formula & space group & system & functional & remark & result & experimental value \\
\hline
GaN (gallium mononitride) & - & ε$_{biax}$ = -1.5% in the (0001) plane & PET-OMat-S (machine-learned potential) & - & softest optical mode frequency at q = 0 (negative if unstable) 138.6 1/cm & - \\
Ba$_{3}$Zr$_{2}$TiO$_{9}$ & P4/mmm & - & MACE-MPA-0 (machine-learned potential) & - & volume per atom 14.7 Å3/atom & - \\
Cd$_{2}$SSe & P3m1 & - & PBE+D3(BJ) & - & theoretical direct gap E$_{g}$,dir 0.750 eV & - \\
Li$_{3}$N (trilithium nitride) & P6/mmm & - & DFT (PBE) & - & G$_{Hill}$ 34.58 GPa; modulus of elasticity (Hill average) 85.53 GPa; c$_{11}$ 125.0 GPa; c$_{12}$ 31.55 GPa; c$_{13}$ 7.06 GPa & C11 = 114 GPa (acoustic slopes of measured phonon dispersion curves), C12 = 38 GPa (acoustic slopes of measured phonon dispersion curves) \\
Cu$_{2}$TlSe$_{2}$O$_{10}$ & C2/m & ε$_{biax}$ = +3% in the (001) plane, all other strains zero & DFT (PBEsol) & doubtful & strain energy 2.976 meV atom⁻¹; mean biaxial stress (tension positive) 1.566 GPa & - \\
CrZrCN & R3m & - & DFT (PBE) & not the ground state & magnetic moment 0.60 μB/atom & - \\
α-zirconium & - & under 8 GPa & DFT-LDA & - & near-Fermi-level density of states (DOS, window half-width ≈ 0.2 eV) 1.017 states/eV per atom; mean carrier speed at the Fermi energy 3.864 10⁵ m/s & - \\
ZrTa$_{2}$ & I4/mmm & +3% uniaxial strain parallel to [001] & DFT (PBEsol) & - & a-axis length 3.313 angstrom; cell length c 10.56 angstrom; density 12.98 g/cc; average distance from each atom to its closest neighbor 2.850 angstrom; shortest Ta–neighbor distance in the first coordination shell 2.766 angstrom; distance from tantalum to the furthest atom in its first coordination sphere 3.376 angstrom & - \\
W$_{3}$MoS$_{8}$ & Pmm2 & ε$_{biax}$ = -0.8% in the (010) plane & GFN1-xTB (tight binding) & - & theoretical direct gap E$_{g}$,dir 1.699 eV & Mo0.25W0.75S2 (alloy, P63/mmc): optical gap = 1.9 eV (1 layer, reflectance contrast at room temperature) \\
orthorhombic magnesium germanium nitride & Pna2$_{1}$ & ε$_{biax}$ = -1% in the (001) plane & DFT-LDA & - & distance from nitrogen to the furthest atom in its first coordination sphere 2.078 angstrom; out-of-plane strain normal to (001) 0.667 % & - \\
Pb3ZnSeTe3 & R3m & - & DFT (PBE) & - & electron effective mass m* 0.53 m_0 & - \\
TiTa$_{2}$NbO$_{8}$ & C2/m & - & DFT (PBEsol) & - & near-Fermi-level density of states (DOS, window half-width ≈ 0.4 eV) 0.547 states/eV per atom & - \\
Cd5Hg3Te8 & Pm & Pm order with 33% unlike pairs & DFT (r2SCAN) & - & volume per atom 35.4 Å3/atom & - \\
MgZn3O4 & Cm & -3% biaxial strain in the (100) plane & rigid-ion Morse (force field) & - & strain energy 12.84 meV atom⁻¹; mean biaxial stress (tension positive) -6.146 GPa & - \\
SnSi$_{2}$CGe$_{2}$ & Imm2 & ε$_{biax}$ = -1.2% in the (010) plane & PET-OMAD-S (machine-learned potential) & - & strain energy 3.270 meV atom⁻¹; mean biaxial stress (tension positive) -2.312 GPa & - \\
Cs$_{2}$Rb$_{2}$Cl$_{3}$Br & P4mm & ε$_{biax}$ = +0.8% in the (100) plane & DFT (PBE) & - & softest optical mode frequency at q = 0 (negative if unstable) 25.66 1/cm; average high-frequency dielectric constant 2.707 & - \\
MgLa6Al & P4/mmm & +3% uniaxial strain along [001], other dimensions held & DFT (PBE) & - & near-Fermi-level density of states (DOS, window half-width ≈ 0.2 eV) 1.239 states/eV per atom & - \\
CoAl$_{2}$O$_{4}$ (cobalt(II) aluminate) & Fd-3m & ε$_{biax}$ = +3.6% in the (001) plane & DFT (PBEsol) & - & max. atomic spin moment m$_{s}$ 2.341 μB; strain energy 19.24 meV atom⁻¹; mean biaxial stress (tension positive) 8.888 GPa & unstrained CoAl2O4 (spinel, Fd-3m): ordered moment = 1.9 μB (for Co, collinear, along [001]) \\
Sn2Ge3C3 & P3m1 & - & DFT (r2SCAN) & - & near-Fermi-level density of states (DOS, window half-width ≈ 0.2 eV) 0.112 states/eV per atom & - \\
2H-tungsten(IV) sulfide & P6$_{3}$/mmc & - & GFN1-xTB (tight binding) & doubtful: it relaxed to a cell whose proportions differ from the given one's by over 8% & theoretical band gap E$_{g}$ 1.84 eV & band gap = 1.35 eV (2H, single crystal, 300 K, indirect, optical absorption) \\
NiCuSn$_{2}$ & P-3m1 & - & DFT (PBEsol) & - & density 8.567 g/cc; average distance from each atom to its closest neighbor 2.556 angstrom; a-axis length 3.999 angstrom; cell length c 15.11 angstrom; ⟨d$_{NN}$⟩ (Ni site, 8-fold coordination) 2.576 angstrom & - \\
rutile zinc(II) fluoride & - & - & PBE0@PBE & - & theoretical direct gap E$_{g}$,dir 6.901 eV & band gap = 7.0 eV \\
WMo2ReS8 & Pmm2 & [001] axis strained uniaxially by +0.75% & PBE+D3(BJ) & - & near-Fermi-level density of states (DOS, window half-width ≈ 0.4 eV) 0.235 states/eV per atom; strain energy 0.526 meV atom⁻¹; uniaxial stress σ (positive in tension) 1.376 GPa & - \\
ScInN$_{2}$ & R-3m & - & PET-OMat-S (machine-learned potential) & - & K$_{0}$ 176 GPa & - \\
Fe$_{5}$Co$_{3}$Ni$_{2}$ & Cmmm & - & DFT (PBEsol) & - & magnetic moment 1.83 μB/atom & - \\
YZn$_{2}$Si$_{2}$ & P-3m1 & - & PET-OMat-S (machine-learned potential) & - & volume per atom 19.5 Å3/atom & - \\
Co$_{2}$Pd$_{3}$Si$_{10}$ & I4/mmm & ε$_{biax}$ = -1.6% in the (001) plane & DFT (PBEsol) & - & volume per atom 14.2 Å3/atom & - \\
layered hexagonal aluminium nitride & P6$_{3}$/mmc & P63/mmc before relaxation & GW (G0W0@PBE) & - & theoretical band gap E$_{g}$ 4.75 eV & AlN (hexagonal, P63mc): band gap = 5.9 eV (293 K) \\
24R-carborundum & - & under 6 GPa & DFT-LDA & - & volume change -2.479 % & - \\
Co$_{9}$PtNi$_{2}$ & P4/mmm & ε$_{biax}$ = +3% in the (001) plane & DFT (PBEsol) & - & magnetic moment 1.37 μB/atom & - \\
Zn$_{4}$Te$_{3}$S & Cm & - & DFT (r2SCAN) & - & density 5.361 g/cc; average distance from each atom to its closest neighbor 2.496 angstrom; a-axis length 15.56 angstrom; b-axis length 4.199 angstrom; cell length c 7.243 angstrom; ∠(a, c) of the conventional cell 117.7 deg & - \\
GaAl$_{2}$AsSb$_{2}$ & Cm & - & DFT (PBEsol) & - & directionally averaged hole effective mass (harmonic mean) 0.141 m_0; G$_{Hill}$ 32.74 GPa; modulus of elasticity (Hill average) 82.75 GPa; Voigt-Reuss-Hill Poisson ratio ν$_{VRH}$ 0.264; Vickers hardness H$_{V}$ from an empirical formula 4.944 GPa & - \\